Calculated properties

compound, symmetry, observed, functional, shear modulus [GPa], Young's modulus [GPa]
YbDS, C2/m, "shear modulus 62 GPa, Young's modulus 168 GPa (β)", r2SCAN, 67, 175